Simulation summary

crystal & space group & case & functional & remark & result & experiment \\
\hline
ordered InTe0.5Se0.5 & - & two-dimensional structure & HSE06@PBE & - & theoretical direct band gap 1.697 eV & - \\
MnCo3 & Pm-3m & - & DFT-PBE & - & total magnetic moment per atom 0.36 Bohr magnetons per atom & Co0.75Mn0.25 (alloy, Fm-3m): saturation moment per atom = 0.5 μB (magnetisation) \\
ordered CdS0.5Se0.5 & P-4m2 & (001) plane strained biaxially by +3%, remaining dimensions unchanged & RPBE & - & theoretical direct band gap 0.667 eV & - \\
Cs2RbNi2F7 & I4/mmm & - & PBE+U & - & E_f -2.68 eV atom⁻¹ & - \\
NaCuAs & P63/mmc & - & WC & without LO-TO splitting & highest phonon wavenumber at q = 0 (without LO–TO splitting) 263 1/cm & - \\
anti-CdI2-type dititanium monoxide & P-3m1 & - & DFT-PBEsol & - & E_f -1.93 eV atom⁻¹ & - \\
hexagonal titanium diboride & - & - & PW91 & - & V/N 8.6 Å3/atom & volume = 8.55 Å³/atom (diffraction) \\
anti-CdI2-type CTa2 & - & - & DFT (LDA) & doubtful: it includes the strain energy of another functional's geometry & E_f -0.64 eV atom⁻¹ & formation enthalpy = -210 kJ/mol, or -0.72 eV/atom (298.15 K) \\
LaBiAl2O6 & P-3m1 & - & GW (G0W0@PBE) & - & theoretical band-gap energy 3.30 eV & - \\
2H graphite (carbon) & - & (0001) plane strained biaxially by +1%, remaining dimensions unchanged & GFN1-xTB (tight binding) & - & ΔE vs. the undeformed cell 7.785 meV/atom; avg. in-plane stress (+ = tension) 14.22 GPa & - \\
zinc-blende InP & F-43m & -1% biaxial strain in the (001) plane & hybrid DFT (HSE06) & - & theoretical band-gap energy 1.36 eV & unstrained InP (zincblende, F-43m): band gap = 1.42 eV \\
SnI2 & Pnma & - & r2SCAN+rVV10 & - & E_f -0.77 eV atom⁻¹ & SnI2 (C2/m): formation enthalpy = -34.4 kcal/mol (298 K) \\
Ti2NbTa2C5 & R3m & -1% [0001] uniaxial strain & DFT-PBEsol & - & average transverse strain 0.241 % & - \\
InB2N3 & - & sheet, +3% uniaxial strain in its plane, at right angles to a shortest lattice vector & DFT-PBE & - & ΔE vs. the undeformed cell 15.01 meV/atom; uniaxial stress as force per unit width (positive for tension) 4.667 N/m & - \\
titanium orthosilicate & Imm2 & under an applied pressure of 7.5 GPa & DFT (r2SCAN) & - & theoretical band-gap energy 4.35 eV & - \\
Zn2AsI & P3m1 & - & DFT (r2SCAN) & - & average DOS within approximately ±0.2 eV of the Fermi level 0.103 states/eV per atom & - \\
diniobium pentoxide & Pmmn & - & DFT-PBEsol & doubtful & E_f -2.76 eV atom⁻¹ & Nb2O5 (phase not stated): formation enthalpy = -1903.3 kJ/mol \\
TaHf2NbGe4 & Pmmm & - & DFT-PBEsol & - & cell length a 3.748 Å; lattice parameter b 4.825 Å; unit-cell parameter c 7.655 Å; volumetric mass density 11.05 g/cm^3; ⟨dNN⟩ 2.662 Å; minimum first-shell coordination distance d_min of Ge 2.644 Å & - \\
Co3Pd & P4/mmm & - & DFT-PBEsol & - & volumetric mass density 10.19 g/cm^3; ⟨dNN⟩ 2.462 Å; cell length a 2.563 Å; unit-cell parameter c 7.024 Å; average nearest-neighbor distance at the 12-coordinate Pd site 2.603 Å & - \\
RuAg & Cmmm & - & DFT-PBEsol & - & V/N 15.1 Å3/atom & - \\
Co3Zn2O8 & P63mc & +1% biaxial strain in the (0001) plane, other dimensions held & DFT (r2SCAN) & - & ⟨dNN⟩ 1.882 Å; minimum first-shell coordination distance d_min of Co 1.824 Å; maximum distance from Co to its first-shell neighbors 1.942 Å & - \\
ordered MnSe0.5Te0.5 & P-6m2 & (0001)-plane biaxial strain: +1.6% & DFT-PBE & - & maximum local spin moment 3.918 μ_B; ΔE vs. the undeformed cell 2.268 meV/atom; avg. in-plane stress (+ = tension) 1.348 GPa & - \\
Zr3NbTi4Si8 & Pmm2 & - & DFT (r2SCAN) & doubtful: it includes the strain energy of another functional's geometry & E_f -0.49 eV atom⁻¹ & - \\
BaHfIr6Si4 & P6/mmm & - & SCAN & doubtful: it includes the strain energy of another functional's geometry & E_f -0.68 eV atom⁻¹ & - \\